dwornikite (NiSO₄·H₂O) was studied in r2SCAN+U+rVV10, where its site magnetic moment (max.) equals 1.73 μ_B, its magnetic polarization J equals 0.00 T and its ferromagnetic stabilization energy relative to the lowest competing magnetic order equals -3 meV per magnetic atom.

Within DFT-r2SCAN, ε-FeSi [P2₁3, No. 198] is found to have a calculated density of 6.35 g/cm³, an E_hull (compound itself excluded from the hull) of -18 meV atom⁻¹, an E_coh per atom of 4.94 eV atom⁻¹ and a DOS at the Fermi level of 0.33 per eV per atom. Measurements on it find a density of 6.09 g/cm³ (cubic, theoretical density).

Within r2SCAN+rVV10, La₃SbTe₃ [Cc, No. 9] is found to have a net spin moment of 0.0 μB/atom.

Within r2SCAN+U, the magnesium iron fluoride MgFeF₆ [P4₂nm, No. 102] is found to have a ΔH_f of -2.7 eV atom⁻¹.

Se₃Ta₂Te [P6₃mc, No. 186] was studied in optB86b-vdW, where its V/N equals 23 Å^3/atom.

the cesium palladium bromide Cs₂PdBr₅ [P4/mmm, No. 123] was studied in r2SCAN+rVV10, where its calculated density equals 4.42 g/cm³, its E_hull (compound itself excluded from the hull) equals 18 meV atom⁻¹ and its E_coh per atom equals 2.94 eV atom⁻¹.

the sodium indium gallium fluoride NaIn₂GaF₆ [Fm3̄m, No. 225] was studied in DFT-r2SCAN, where its ΔH_f equals -2.5 eV atom⁻¹.

Within r2SCAN+rVV10, LiPS₄Zn [I4̄, No. 82] is found to have a V/N of 21 Å^3/atom. Experimentally, it has a volume of 20.96 Å³/atom (diffraction).